Computed values

Crystal & Space group & expt. & Theory & Remark & Result \\
\hline
CsAcO$_{2}$ & R-3m & - & r²SCAN+rVV10 & - & average volume per atom 22.5 Å^3/atom \\
MnScO$_{3}$ & P2$_{1}$/c & MnScO3 (hexagonal, P63cm): ordered moment = 4 μB (for Mn, 4.2 K, approximate) & r²SCAN+U & the magnetic order is undecided & largest site-resolved magnetic moment 3.34 μ_B; saturation magnetic polarisation J$_{s}$ 0.88 T; energy gain of the FM state over the most stable alternative spin configuration 0.0 meV per magnetic atom \\
AgFe$_{3}$Se$_{5}$ & P1 & - & r2SCAN & - & density 5.12 g/cc; cohesive energy 3.59 eV/atom \\
VBr2Cl & Fddd & - & r²SCAN+U+rVV10 & - & density 3.88 g/cc; E$_{compound}$ − E$_{competing}$ phases 4 meV per atom \\
CaCuSb & P6$_{3}$/mmc & volume = 23.29 Å³/atom (diffraction) & r2SCAN & - & average volume per atom 23.4 Å^3/atom \\
LiTl$_{2}$VO$_{4}$ & Cmc2$_{1}$ & - & r²SCAN+rVV10 & - & average volume per atom 16.0 Å^3/atom \\
V$_{8}$O$_{9}$ & Cm & - & r²SCAN+U & - & net spin moment 0.00 Bohr magnetons per atom \\
OsSi3P3H & Cmc21 & - & HSE06 & - & calculated E$_{g}$ (direct) 2.60 eV \\
LiCuS & Fddd & - & r2SCAN & - & enthalpy of formation -0.84 eV/atom \\
SrCu2SnSe4 & Ama2 & - & r²SCAN+rVV10 & - & density 5.48 g/cc; cohesive energy 3.89 eV/atom \\
cubic perovskite RbUO$_{3}$ & - & - & r2SCAN & - & density 7.59 g/cc; E$_{compound}$ − E$_{competing}$ phases -65 meV per atom; cohesive energy 6.13 eV/atom \\
Li$_{3}$LaSb$_{2}$ & P-3m1 & - & PBE & - & calculated band gap 0.20 eV \\
AgCrF$_{5}$ & P2/m & - & r²SCAN+U & - & enthalpy of formation -2.28 eV/atom \\
Au$_{3}$Zn & Pm-3m & - & r2SCAN & - & net spin moment 0.00 Bohr magnetons per atom \\
Lu$_{3}$Ir$_{3}$Ga$_{8}$ & Immm & - & r2SCAN & - & density 11.30 g/cc; E$_{compound}$ − E$_{competing}$ phases 73 meV per atom; cohesive energy 4.77 eV/atom; electronic density of states at the Fermi level N(E$_{F}$) 0.41 per eV per atom \\
CeIr$_{2}$B & P6$_{2}$22 & - & PBE & - & modulus of rigidity 35 GPa; elastic modulus 98 GPa \\
Mg2Al2Te2S3 & C2 & - & r²SCAN+rVV10 & - & average volume per atom 26.2 Å^3/atom \\
KBa2CrTe5 & P21/m & - & r²SCAN+rVV10 & - & largest site-resolved magnetic moment 3.08 μ_B; saturation magnetic polarisation J$_{s}$ 0.00 T; modulus of the electron spin polarization P(E$_{F}$) 0.0 %; energy gain of the FM state over the most stable alternative spin configuration -9.8 meV per magnetic atom \\
Y$_{2}$Ru$_{3}$Ge$_{5}$ & Ibam & - & r2SCAN & - & density 8.00 g/cc; E$_{compound}$ − E$_{competing}$ phases -38 meV per atom; cohesive energy 5.33 eV/atom; electronic density of states at the Fermi level N(E$_{F}$) 0.15 per eV per atom \\
MgCu4Sn & F-43m & - & r2SCAN & - & enthalpy of formation -0.12 eV/atom \\
HgThSe$_{2}$ & R-3m & - & HSE06 & - & calculated band gap 2.19 eV \\
SbTe$_{4}$SI$_{3}$ & P2$_{1}$/m & - & HSE06 & - & calculated E$_{g}$ (direct) 1.35 eV \\
YPd$_{3}$B$_{2}$ & P6/mmm & - & r2SCAN & - & calculated band gap 0.00 eV \\
LiCaIr & F-43m & - & HSE06 & - & calculated E$_{g}$ (direct) 0.96 eV \\